Simulation summary

formula  space group  method  volume [Å³/atom]  lab value
Ag4IBr3  Pm-3m  SevenNet-0 (machine-learned potential)  26.1  -
ordered W0.5Mo0.5Si2  C2/m  r2SCAN meta-GGA  13.4  -
ordered InGa0.5Al0.5AsN  Pm  MACE-MPA-0 (machine-learned potential)  19.0  -
AlGaInAs3  P3m1  DFT (PBEsol)  24.6  -
SnGe3O8  P2  r2SCAN meta-GGA  9.8  -
B11 AgZr  P4/nmm  DFT (PBEsol)  19.3  volume = 19.85 Å³/atom (diffraction)
ordered In0.75Al0.25As0.25P0.5Sb0.25  Ima2  DFT-LDA  26.5  -
ordered Na0.75Li1.25Se  P-43m  DFT (PBE)  21.6  -